Experimentally, GeO2 (P42/mnm) has a volume of 9.20 Å³/atom (diffraction). Within PBEsol, germanium oxide (I4_1/amd) is found to have a volume of 20.8 Å³ per atom. Within PBEsol, Cs3HF2 (Immm) (remark: without LO-TO splitting) is found to have a highest zone-center phonon of 587 cm⁻¹. Within PBE, the Hf_Y defect in yttrium disilicide (P6/mmm) (1 in 12) (remark: doubtful: it includes the strain energy of another functional's geometry) is found to have a substitution energy of 1.32 eV. Within rev-vdW-DF2, ordered Ba0.5Sr0.5Zr0.5Ti0.5O3 (Pm) is found to have a theoretical band gap of 2.24 eV. The Zn_Ga defect in ordered Mo3Ga0.5Al0.5 (Pm-3) (1 in 4) was studied in PBEsol, where its substitution energy equals 0.80 eV. Within PBE0@PBE, ordered Ca0.5Sr0.5O2 (I422) is found to have a theoretical band gap of 5.67 eV. Within PET-MAD-S 1.6 (machine-learned potential), the (0001) facet of β-trigermanium tetranitride (6.2 Å film) is found to have a surface energy of 2.19 J/m². MoNbS2Se2 (Pm) was studied in SCAN, where its density of states within about 0.4 eV of the Fermi level equals 0.481 states/eV per atom. The (10-11) facet of Zn2CaSb2 (P-3m1) (13.8 Å film) was studied in r2SCAN, where its ionization energy equals 4.14 eV. The (11-20) surface of BaGa4Sn (P3m1) (7.1 Å film) was studied in PBEsol, where its surface energy equals 0.54 J/m². The (100) facet of Ni3Fe2 (C2/m) (10.8 Å film) was studied in EAM (force field), where its surface energy equals 1.72 J/m². Measurements on PbMoO4 (I41/a) find a static permittivity of 40.6 (along c, 297.5 K, dielectric measurement at 1.59 kHz). Within PBEsol, wulfenite (lead molybdenum oxide) is found to have a static dielectric constant of 25.7.